Calculated properties

| formula | space group | case | functional | remark | result | experiment |
|---|---|---|---|---|---|---|
| ordered AlAs$_{0.5}$P$_{0.5}$ | R3m | - | LDA | - | volumetric mass density 3.118 g/cm^3; average nearest-neighbor distance ⟨d$_{NN}$⟩ 2.380 Å; cell parameter a 3.919 Å; c lattice constant 19.20 Å; average distance between P and its 4 nearest neighbours 2.377 Å | - |
| Sc$_{2}$CdHgIn$_{2}$C$_{4}$ | P-4m2 | superlattice with a 2 + 2 repeat | PBE | - | mean atomic volume 17.5 A^3/atom | - |
| ordered ZnSe$_{0.5}$S$_{0.5}$ | Cm | - | SevenNet-l3i5 (machine-learned potential) | - | mean atomic volume 22.0 A^3/atom | - |
| Y$_{2}$Al$_{2}$SiGe | Amm2 | superlattice with a 1 + 1 repeat | PET-OMAD-S (machine-learned potential) | - | mean atomic volume 19.5 A^3/atom | - |
| calcite-type aluminum orthoborate | - | - | PBE | doubtful: it includes the strain energy of another functional's geometry | formation energy from the elements -2.66 eV per atom | - |
| ordered EuSe$_{0.5}$Te$_{0.5}$ | P4/mmm | - | PBEsol | - | cell parameter a 4.373 Å; c lattice constant 6.189 Å; volumetric mass density 7.163 g/cm^3; average nearest-neighbor distance ⟨d$_{NN}$⟩ 3.092 Å; average distance between Se and its 6 nearest neighbours 3.093 Å | - |
| TiMoSe$_{4}$ (titanium molybdenum selenide) | P-6m2 | - | r2SCAN+D3(BJ) | - | electronic density of states near the Fermi level (within about 0.4 eV) 0.274 states/eV per atom | - |
| Pb2BiTaO6 | Amm2 | - | MACE-MPA-0 (machine-learned potential) | - | mean atomic volume 17.6 A^3/atom | - |
| ordered Mo$_{0.5}$W$_{0.5}$N | P3m1 | superlattice with a 2 + 2 repeat | optB88-vdW | - | mean atomic volume 10.3 A^3/atom | - |
| PdNiSiGe | P21 | 2 + 2 superlattice | SCAN | - | electronic density of states near the Fermi level (within about 0.4 eV) 0.313 states/eV per atom | - |
| IrO$_{2}$ (iridium dioxide) | - | freestanding sheet, parallel-stacked bilayer, O on top of O | PBEsol | - | electronic density of states near the Fermi level (within about 0.2 eV) 0.829 states/eV per atom | - |
| SbGaSe$_{2}$S | - | freestanding sheet, parallel-stacked bilayer, Se on top of Se | r2SCAN+rVV10 | doubtful | electron affinity 4.80 eV | - |
| ordered Sn$_{0.25}$Ge$_{0.75}$ | Pmn2$_{1}$ | - | PBEsol | - | electronic density of states near the Fermi level (within about 0.4 eV) 0.073 states/eV per atom | - |
| TaNb3C2N2 | Pmm2 | 1 + 1 superlattice | PBE | - | mean atomic volume 11.0 A^3/atom | - |
| HfZr2MoC2N2 | Pm | 2 + 2 superlattice | r2SCAN | - | electronic density of states near the Fermi level (within about 0.4 eV) 0.330 states/eV per atom | - |
| wurtzite gallium(III) nitride | - | - | WC | - | mean atomic volume 11.4 A^3/atom | volume = 11.52 Å³/atom (diffraction) |